We ran DFT-HSE06 on KNF5 (space group P-1) and found that its calculated minimum direct energy gap is 4.53 eV.
When titanium tin oxide (Ti2Sn3O10) (space group Cmm2) is calculated with DFT-r2SCAN, the calculated minimum direct energy gap is 2.34 eV.
When bismuth gallium sulfide (BiGa2S4) (space group P4/nnc) is calculated with DFT-HSE06, the calculated minimum direct energy gap is 3.44 eV and the calculated electronic band gap E_g with SOC included is 2.40 eV.
When potassium sodium copper oxide (KNa2CuO2) (space group I4mm) is calculated with DFT-HSE06, the calculated minimum direct energy gap is 3.78 eV.
When copper tantalum telluride (space group P-43m) is calculated with r2SCAN+rVV10, the calculated minimum direct energy gap is 1.75 eV.
When gallium orthoniobate (space group C2/m) is calculated with r2SCANh, the calculated minimum direct energy gap is 5.22 eV, the calculated electronic band gap E_g with SOC included is 4.94 eV, the volumetric mass density is 5.09 g/cm^3 and the E_hull (compound itself excluded from the hull) is -14 meV atom⁻¹.
We ran DFT-HSE06 on CuNbO3F (space group P-1) and found that its calculated minimum direct energy gap is 3.70 eV and its calculated electronic band gap E_g with SOC included is 3.66 eV.
When rhombohedral BiAlO3 is calculated with DFT-HSE06, the calculated minimum direct energy gap is 4.09 eV.
We ran r2SCAN+rVV10 on lithium magnesium chloride (Li2MgCl4) (space group Imma) and found that its calculated minimum direct energy gap is 6.24 eV.
We ran DFT-HSE06 on thallium copper zirconium sulfide (Tl2Cu2Zr3S8) (space group C2/m) and found that its calculated minimum direct energy gap is 1.73 eV and its calculated electronic band gap E_g with SOC included is 1.64 eV.
When karrooite (MgTi2O5) (space group Cmcm) is calculated with DFT-HSE06, the calculated minimum direct energy gap is 4.53 eV. Experimentally, MgTi2O5 (Cmcm) has a band gap of 3.6 eV (298 K).
We ran r2SCANh on infinite-layer CaCuO2 and found that its calculated minimum direct energy gap is 2.40 eV, its volumetric mass density is 4.85 g/cm^3 and its E_hull (compound itself excluded from the hull) is 8 meV atom⁻¹.
When olivine-type Er2ZnS4 is calculated with DFT-HSE06 (remark: 4f levels left out), the calculated minimum direct energy gap is 3.33 eV and the calculated electronic band gap E_g with SOC included is 3.28 eV.
When sodium erbium bromide (Na3ErBr6) (space group P2_1/c) is calculated with DFT-HSE06 (remark: 4f levels left out), the calculated minimum direct energy gap is 5.58 eV and the calculated electronic band gap E_g with SOC included is 5.39 eV.
We ran DFT-HSE06 on lithium barium yttrium telluride (LiBaYTe3) (space group Cmcm) and found that its calculated minimum direct energy gap is 1.78 eV and its calculated electronic band gap E_g with SOC included is 1.28 eV.
When cadmium zinc selenide (CdZnSe2) (space group P-4m2) is calculated with DFT-HSE06, the calculated minimum direct energy gap is 1.84 eV and the calculated electronic band gap E_g with SOC included is 1.71 eV. When CdZnSe2 (alloy, F-43m) is measured, the band gap is 2.1 eV (experimental value quoted from Adachi's 2009 compilation).
We ran DFT-HSE06 on cubic barium metastannate (space group Pm-3m) and found that its calculated minimum direct energy gap is 3.05 eV, its volumetric mass density is 7.21 g/cm^3 and its E_hull (compound itself excluded from the hull) is -27 meV atom⁻¹. In the lab, it shows a smallest direct gap of 3.57 eV (cubic perovskite, single crystal, 300 K, STEM-EELS) and a density of 7.24 g/cm³ (cubic, 298 K).
We ran DFT-HSE06 on RhSbTe (space group P2_13) and found that its calculated minimum direct energy gap is 1.00 eV.
We ran DFT-HSE06 on potassium lutetium selenide (KLuSe2) (space group R-3m) and found that its calculated minimum direct energy gap is 3.84 eV and its calculated electronic band gap E_g with SOC included is 2.67 eV.
We ran DFT-HSE06 on magnesium aluminum boride (MgAl2B28) (space group P1) and found that its calculated minimum direct energy gap is 1.54 eV, its volumetric mass density is 2.63 g/cm^3 and its E_hull (compound itself excluded from the hull) is -44 meV atom⁻¹. Experimentally, Mg0.5AlB14 (alloy, MgAlB14 type, orthorhombic, Imma) has a density of 2.6 g/cm³.
We ran DFT-HSE06 on aluminum orthotantalate (space group C2/m) and found that its calculated minimum direct energy gap is 6.11 eV and its calculated electronic band gap E_g with SOC included is 5.78 eV.
We ran DFT-HSE06 on Al10Ge2O19 (space group Cmc2_1) and found that its calculated minimum direct energy gap is 4.25 eV, its calculated electronic band gap E_g with SOC included is 4.20 eV, its volumetric mass density is 3.45 g/cm^3 and its E_hull (compound itself excluded from the hull) is 54 meV atom⁻¹.
When Cd2TeO5 (space group C2/c) is calculated with DFT-HSE06, the calculated minimum direct energy gap is 2.25 eV and the calculated electronic band gap E_g with SOC included is 2.25 eV.
When M'-terbium orthotantalate is calculated with DFT-HSE06 (remark: 4f levels left out), the calculated minimum direct energy gap is 6.13 eV and the calculated electronic band gap E_g with SOC included is 5.66 eV. In the lab, TbTaO4 (C2/c) shows a band gap of 4.0 eV (optical transmittance).